{"compound": "Nb4AgPd", "space_group": "No. 65", "method": "N12", "average volume per atom [Å³/atom]": 17}
{"compound": "3R-WSe2", "space_group": "R3m", "observed": "WSe2 (P63/mmc): volume = 20.26 Å³/atom (diffraction)", "method": "r²SCAN+rVV10", "average volume per atom [Å³/atom]": 21}
{"compound": "TaPd", "space_group": "No. 129", "system": "-3% biaxial strain in the (001) plane", "method": "PET-OMat-S (machine-learned potential)", "average volume per atom [Å³/atom]": 16}
{"compound": "GaAlNP", "space_group": "No. 160", "method": "MACE-MPA-0 (machine-learned potential)", "average volume per atom [Å³/atom]": 16}
{"compound": "NaAlAsH", "space_group": "No. 186", "method": "HSE06 hybrid DFT", "average volume per atom [Å³/atom]": 19}
{"compound": "Ti3Pt3Ge2C", "space_group": "No. 119", "method": "DFT-LDA", "average volume per atom [Å³/atom]": 16}
{"compound": "Li3P", "space_group": "Pm-3n", "observed": "Li3P (P63/mmc): volume = 14.63 Å³/atom (167 K, diffraction)", "method": "vdW-DF2", "average volume per atom [Å³/atom]": 14}
{"compound": "Ti3Cu2", "space_group": "I4/mmm", "system": "at 8 GPa", "method": "optPBE-vdW", "average volume per atom [Å³/atom]": 14}
{"compound": "CrSi2", "space_group": "Fddd", "system": "+1% biaxial strain in the (001) plane", "observed": "unstrained CrSi2 (P6422): volume = 12.02 Å³/atom (diffraction)", "method": "GAM", "average volume per atom [Å³/atom]": 11}
{"compound": "rhombohedral Al4C3", "space_group": "R-3m", "system": "-1% uniaxial strain along [1-100]", "observed": "unstrained Al4C3 (R-3m): volume = 11.42 Å³/atom (diffraction)", "method": "PET-OMat-S (machine-learned potential)", "average volume per atom [Å³/atom]": 12}
{"compound": "PMCA CZTS", "observed": "Cu2ZnSnS4 (I-4): volume = 20.02 Å³/atom (293 K, diffraction)", "method": "r²SCAN+SOC", "average volume per atom [Å³/atom]": 20}
{"compound": "PtAu2", "space_group": "No. 164", "method": "CHGNet 0.3.0 (machine-learned potential)", "average volume per atom [Å³/atom]": 17}
{"compound": "sodium azide", "space_group": "No. 140", "method": "vdW-DF-cx", "average volume per atom [Å³/atom]": 13}
{"compound": "Mo2Co3Pt", "space_group": "P-6m2", "method": "EAM (force field)", "average volume per atom [Å³/atom]": 13}
{"compound": "HfNi2Ga", "space_group": "No. 71", "observed": "HfNi2Ga (Fm-3m): volume = 13.81 Å³/atom (diffraction)", "method": "r2SCAN meta-GGA", "average volume per atom [Å³/atom]": 14}
{"compound": "RbIrF6", "space_group": "R-3m", "method": "HSE06 hybrid DFT", "average volume per atom [Å³/atom]": 18}
{"compound": "Fr2CuAgTiSe4", "space_group": "No. 21", "method": "DFT (PBEsol)", "average volume per atom [Å³/atom]": 29}
{"compound": "cesium nitrite", "space_group": "No. 44", "method": "GAM", "average volume per atom [Å³/atom]": 26}
{"compound": "TiAl2", "space_group": "Cmmm", "system": "-1% biaxial strain in the (100) plane", "observed": "unstrained TiAl2 (Cmmm): volume = 16.09 Å³/atom (diffraction)", "method": "r²SCAN+D3(BJ)-ATM", "average volume per atom [Å³/atom]": 15}
{"compound": "Sn6SiO8", "space_group": "F-43m", "system": "at 10 GPa", "observed": "Sn6SiO8 (P63mc) at ambient pressure: volume = 18.77 Å³/atom (diffraction)", "method": "HSE06 hybrid DFT", "average volume per atom [Å³/atom]": 16}
{"compound": "CsAlTe2", "space_group": "No. 15", "method": "DFT-LDA", "average volume per atom [Å³/atom]": 38}
{"compound": "SrLaO4", "space_group": "No. 8", "method": "PET-OMat-S (machine-learned potential)", "average volume per atom [Å³/atom]": 17}
{"compound": "SrFeOsO6", "space_group": "P312", "method": "LDA+U", "remark": "doubtful", "average volume per atom [Å³/atom]": 13}
{"compound": "Hf2VMoGa2", "space_group": "No. 115", "method": "TM", "average volume per atom [Å³/atom]": 17}
{"compound": "Cr7Ir", "space_group": "I4/mmm", "method": "SevenNet-0 (machine-learned potential)", "average volume per atom [Å³/atom]": 12}
{"compound": "TiSnPtS6", "space_group": "R3", "system": "at 4 GPa", "method": "rev-vdW-DF2", "average volume per atom [Å³/atom]": 19}
{"compound": "Ti2MoAl5", "space_group": "No. 25", "method": "HSE06 hybrid DFT", "average volume per atom [Å³/atom]": 15}
{"compound": "D019 Ni3Sn", "system": "+1.6% biaxial strain in the (0001) plane", "observed": "unstrained Ni3Sn (P63/mmc): volume = 12.89 Å³/atom (diffraction)", "method": "HSE06 hybrid DFT", "average volume per atom [Å³/atom]": 13}
{"compound": "Sc6InAgZn4", "space_group": "No. 139", "method": "r2SCAN meta-GGA", "average volume per atom [Å³/atom]": 19}
{"compound": "Hf4AlB2Te", "space_group": "No. 187", "method": "LAK", "average volume per atom [Å³/atom]": 19}
{"compound": "Ca6Se3O2", "space_group": "C2/m", "system": "-0.5% biaxial strain in the (001) plane", "method": "r2SCAN meta-GGA", "average volume per atom [Å³/atom]": 23}
{"compound": "La6As2SbBi3", "space_group": "C2/m", "method": "HSE06 hybrid DFT", "average volume per atom [Å³/atom]": 34}